Calculated properties

Formula  Symmetry  Case  Theory  Remark  Result  lab value
Hf₃TaS₂Te₅Se  Pm, monoclinic  -  r²SCAN+D3(BJ)  -  lattice parameter a 9.124 angstrom; unit-cell parameter b 3.763 angstrom; lattice parameter c 9.554 angstrom; density ρ 7.582 g/cm3; ⟨dNN⟩ 2.667 angstrom; β angle of the conventional unit cell 91.04 deg  -
Cd8Mg2SeSTe8  P1  at 6 GPa  r2SCAN  -  lattice parameter a 7.587 angstrom; unit-cell parameter b 8.811 angstrom; lattice parameter c 9.695 angstrom; density ρ 5.836 g/cm3; ⟨dNN⟩ 2.614 angstrom; shortest Se nearest-neighbour distance 2.471 angstrom  -
Ti₃VS₃Se₅  P3m1, trigonal  -1.5% strain applied along the [11̄00] axis  rev-vdW-DF2  -  lattice parameter a 3.350 angstrom; lattice parameter c 24.60 angstrom; density ρ 4.715 g/cm3; ⟨dNN⟩ 2.487 angstrom; shortest V nearest-neighbour distance 2.399 angstrom; first-shell V bond distance (max.) 2.418 angstrom  -
Hf4CoP  P4/mcc  -2.25% uniaxial strain along [001]  r2SCAN  -  lattice parameter a 6.327 angstrom; lattice parameter c 5.248 angstrom; density ρ 12.71 g/cm3; ⟨dNN⟩ 2.652 angstrom; shortest Hf nearest-neighbour distance 2.666 angstrom; first-shell Hf bond distance (max.) 3.415 angstrom  -
VTaS4  P2/c  -  r2SCAN  -  lattice parameter a 5.471 angstrom; unit-cell parameter b 6.905 angstrom; lattice parameter c 5.803 angstrom; density ρ 5.456 g/cm3; ⟨dNN⟩ 2.307 angstrom  -
CoNi₅O₈ (cobalt nickel oxide)  F4̄3m, cubic  biaxial ε∥ = +2%, (111) plane  PBEsol  doubtful  lattice parameter a 8.091 angstrom; density ρ 6.030 g/cm3; ⟨dNN⟩ 1.897 angstrom; shortest Ni nearest-neighbour distance 1.876 angstrom; first-shell Ni bond distance (max.) 1.964 angstrom; ε⊥ (normal to the (111) plane) -2.082 %  -
CaIrGaSn intermetallic  Cmc2₁, orthorhombic  pressure: 2 GPa  r2SCAN  -  lattice parameter a 4.268 angstrom; unit-cell parameter b 10.47 angstrom; lattice parameter c 7.204 angstrom; density ρ 8.680 g/cm3; ⟨dNN⟩ 2.707 angstrom  -
UPd₂Al₃ intermetallic  P6/mmm, hexagonal  -  PBEsol  not the ground state  lattice parameter a 5.315 angstrom; lattice parameter c 4.185 angstrom; density ρ 8.626 g/cm3; ⟨dNN⟩ 2.674 angstrom  a = 5.369, c = 4.19 Å (295 K, neutron powder diffraction)
La₄PdO₇ (lanthanum palladium oxide)  C2/m, monoclinic  -3% strain applied along the [100] axis  r2SCAN  -  lattice parameter a 13.00 angstrom; unit-cell parameter b 4.105 angstrom; lattice parameter c 9.318 angstrom; density ρ 6.972 g/cm3; ⟨dNN⟩ 2.236 angstrom; shortest O nearest-neighbour distance 2.013 angstrom  La4PdO7 (C2/m): a = 13.469, b = 4.026, c = 9.448 Å (diffraction, on the paper's own axes)
Cu2SnTe3  Imm2  at 2 GPa  r2SCAN  -  lattice parameter a 4.311 angstrom; unit-cell parameter b 12.84 angstrom; lattice parameter c 6.006 angstrom; density ρ 6.282 g/cm3; ⟨dNN⟩ 2.578 angstrom; shortest Cu nearest-neighbour distance 2.538 angstrom  Cu2SnTe3 (Imm2): a = 4.274, b = 12.833 Å (powder XRD, on the paper's own axes); Cu2SnTe3 (tetragonal) at ambient pressure: density = 6.21 g/cm³
BeHgPbSe₄ (beryllium mercury lead selenide)  C2, monoclinic  -  r2SCAN  -  lattice parameter a 8.409 angstrom; unit-cell parameter b 10.73 angstrom; lattice parameter c 5.946 angstrom; density ρ 6.412 g/cm3; ⟨dNN⟩ 2.369 angstrom  -
Sc₄GaC₂Pb  P6̄m2, hexagonal  -  r2SCAN  -  lattice parameter a 3.359 angstrom; lattice parameter c 14.73 angstrom; density ρ 5.546 g/cm3; ⟨dNN⟩ 2.495 angstrom  -
CaLaIr₄As₄ (calcium lanthanum iridium arsenide)  P4/mmm, tetragonal  biaxial ε∥ = +4.5%, (001) plane  r2SCAN  -  lattice parameter a 4.226 angstrom; lattice parameter c 11.16 angstrom; density ρ 10.40 g/cm3; ⟨dNN⟩ 2.655 angstrom; shortest Ca nearest-neighbour distance 3.315 angstrom; first-shell Ca bond distance (max.) 3.453 angstrom  -
Ge2Si3C7  Amm2  at 2 GPa  r²SCAN+rVV10  -  lattice parameter a 6.435 angstrom; unit-cell parameter b 2.910 angstrom; lattice parameter c 16.47 angstrom; density ρ 3.376 g/cm3; ⟨dNN⟩ 1.616 angstrom; shortest Ge nearest-neighbour distance 1.776 angstrom  -
CaAgTeF  P4/nmm, tetragonal  -  HSE06  -  lattice parameter a 4.174 angstrom; lattice parameter c 9.656 angstrom; density ρ 5.814 g/cm3; ⟨dNN⟩ 2.656 angstrom; shortest Ca nearest-neighbour distance 2.417 angstrom; first-shell Ca bond distance (max.) 2.417 angstrom  -
Cu₄Ag₂Al₉ intermetallic  C2, monoclinic  -  r2SCAN  -  lattice parameter a 4.714 angstrom; unit-cell parameter b 13.37 angstrom; lattice parameter c 6.994 angstrom; density ρ 5.385 g/cm3; ⟨dNN⟩ 2.588 angstrom; β angle of the conventional unit cell 94.12 deg  -
UCo₂Ni₂Sn intermetallic  Imm2, orthorhombic  biaxial ε∥ = +2.4%, (100) plane  PBEsol  -  lattice parameter a 4.681 angstrom; unit-cell parameter b 5.068 angstrom; lattice parameter c 7.064 angstrom; density ρ 11.73 g/cm3; ⟨dNN⟩ 2.521 angstrom; shortest Sn nearest-neighbour distance 2.795 angstrom  -
B2 CoGa  Pm3̄m, cubic  pressure: 15 GPa  r2SCAN  -  lattice parameter a 2.784 angstrom; density ρ 9.900 g/cm3; ⟨dNN⟩ 2.411 angstrom; shortest Ga nearest-neighbour distance 2.411 angstrom; first-shell Ga bond distance (max.) 2.411 angstrom; ΔV/V0 -6.204 %  CoGa (CsCl type, Pm-3m) at ambient pressure: a = 2.88 Å
Ge₇Se₆Te  C2/m, monoclinic  -  r2SCAN  -  lattice parameter a 17.52 angstrom; unit-cell parameter b 4.011 angstrom; lattice parameter c 9.809 angstrom; density ρ 5.766 g/cm3; ⟨dNN⟩ 2.765 angstrom; β angle of the conventional unit cell 112.0 deg  -
In6AlN3As4  R3m  -  PBEsol  -  lattice parameter a 3.527 angstrom; lattice parameter c 67.69 angstrom; density ρ 7.224 g/cm3; ⟨dNN⟩ 2.536 angstrom  -
CaAuAl4Ge2  R-3m  -  r2SCAN  -  lattice parameter a 4.180 angstrom; lattice parameter c 32.10 angstrom; density ρ 5.027 g/cm3; ⟨dNN⟩ 2.628 angstrom  -
TiNi₄Zn₂Ge (titanium nickel zinc germanide)  P4/mmm, tetragonal  P4/mmm site ordering, fraction of unlike pairs = 100%  r2SCAN  -  lattice parameter a 4.056 angstrom; lattice parameter c 5.879 angstrom; density ρ 8.345 g/cm3; ⟨dNN⟩ 2.490 angstrom  -
Ba2LaCoO6  Fm-3m  -  r2SCAN  -  lattice parameter a 8.366 angstrom; density ρ 6.449 g/cm3; ⟨dNN⟩ 2.129 angstrom; shortest La nearest-neighbour distance 2.321 angstrom; first-shell La bond distance (max.) 2.321 angstrom  -
PtCu₅Al₄ intermetallic  P3m1, trigonal  -  r2SCAN  -  lattice parameter a 2.712 angstrom; lattice parameter c 21.23 angstrom; density ρ 7.623 g/cm3; ⟨dNN⟩ 2.573 angstrom; shortest Al nearest-neighbour distance 2.531 angstrom; first-shell Al bond distance (max.) 2.866 angstrom  -